At the r²SCAN level, orthorhombic Cu$_2$LiO$_2$ (Pnma, No. 62) shows an average volume per atom of 10.0 A^3/atom.
At the r²SCAN level, triclinic Hf$_2$Lu$_2$O$_7$ (P$\bar{1}$, No. 2) (non-spin-polarized) shows an average volume per atom of 12.3 A^3/atom.
At the r²SCAN level, monoclinic Fe$_2$BaSeS$_3$ (Cm, No. 8) shows an average volume per atom of 23.9 A^3/atom.
At the r²SCAN+D4 level, rhombohedral perovskite AlBiO$_3$ shows an average volume per atom of 11.0 A^3/atom.
According to r²SCAN, tetragonal InCo$_2$Np$_2$ (P4/mbm, No. 127) has an average volume per atom of 19.4 A^3/atom.
At the r²SCAN+rVV10 level, beta-In2Se3 (R-3m) shows an average volume per atom of 25.4 A^3/atom. In experiments on it, the volume is 27.85 Å³/atom (diffraction).
According to r²SCAN, monoclinic NiCsO$_2$ (C2/c, No. 15) has an average volume per atom of 22.0 A^3/atom.
According to r²SCAN, orthorhombic Sn$_3$CdNi$_3$Nb$_2$ (C222, No. 21) has an average volume per atom of 18.2 A^3/atom.
At the r²SCAN level, Pt5CdAs (P4/mmm) shows an average volume per atom of 16.4 A^3/atom.
According to HSE06, ThNF (Pnma) has an average volume per atom of 15.4 A^3/atom.
According to r²SCAN+D3, tetragonal HfHgCu$_2$Te$_4$ (P$\bar{4}$2m, No. 111) has an average volume per atom of 28.9 A^3/atom.
At the PBE level, cubic CoFe$_2$Ge (F$\bar{4}$3m, No. 216) shows an average volume per atom of 11.7 A^3/atom.
At the r²SCAN+U level, RbLiMnI4 (I-4) shows an average volume per atom of 44.7 A^3/atom.
According to r²SCAN, rhombohedral AgCSO$_3$F$_3$ (R3, No. 146) has an average volume per atom of 16.4 A^3/atom. In experiments on AgCSO3F3 (R-3), the volume is 14.78 Å³/atom (100 K, diffraction).
At the r²SCAN+U level, monoclinic Fe$_5$F$_{14}$ (C2, No. 5) shows an average volume per atom of 14.5 A^3/atom.
According to r²SCAN+U, ZnMnO(PO4) (C2/c) has an average volume per atom of 11.3 A^3/atom.
According to r²SCAN, MoSi2-type Pd$_2$Hf has an average volume per atom of 16.8 A^3/atom.
At the r²SCAN+U level, monoclinic VMgLiF$_7$ (C2, No. 5) shows an average volume per atom of 11.0 A^3/atom.
At the r²SCAN level, trigonal Mg$_5$CaP$_4$ (P$\bar{3}$m1, No. 164) shows an average volume per atom of 20.5 A^3/atom.
According to r²SCAN, UNiSi (Pnma) has an average volume per atom of 16.9 A^3/atom.
According to r²SCAN, cubic ReV$_6$Si (Pm$\bar{3}$, No. 200) has an average volume per atom of 13.2 A^3/atom.
At the r²SCAN+U+rVV10 level, trigonal Mn$_4$NBr$_5$ (P$\bar{3}$m1, No. 164) shows an average volume per atom of 23.3 A^3/atom.
According to r²SCAN, tetragonal Pd$_2$Tl$_5$F$_{13}$ (I4/mmm, No. 139) has an average volume per atom of 15.4 A^3/atom.
According to r²SCAN, tetragonal Mg$_2$SrAs$_2$ (I4/mmm, No. 139) has an average volume per atom of 24.4 A^3/atom.
At the PBE level, Y2Os5B2 (R-3m) shows an average volume per atom of 15.1 A^3/atom.
At the r²SCAN level, hexagonal Nb$_3$CsSe$_6$ (P6$_3$22, No. 182) shows an average volume per atom of 29.8 A^3/atom.
According to r²SCAN, tetragonal AlIn$_3$AgPt (P4/nmm, No. 129) has an average volume per atom of 21.5 A^3/atom.
According to r²SCAN, trigonal CdNiC$_2$N$_2$ (P31m, No. 157) has an average volume per atom of 13.8 A^3/atom.
At the r²SCAN level, tetragonal Ga$_2$Ir$_4$Na (P4$_2$/mnm, No. 136) shows an average volume per atom of 16.3 A^3/atom.
According to r²SCAN+rVV10, trigonal Pb$_3$Mg$_3$HfO$_{14}$S$_2$ (P321, No. 150) has an average volume per atom of 14.2 A^3/atom.
According to r²SCAN, NaCuMoO4(OH) (Pnma) has an average volume per atom of 12.0 A^3/atom.
At the PBE level, monoclinic GdNa$_3$I$_6$ (C2/m, No. 12) shows an average volume per atom of 41.4 A^3/atom.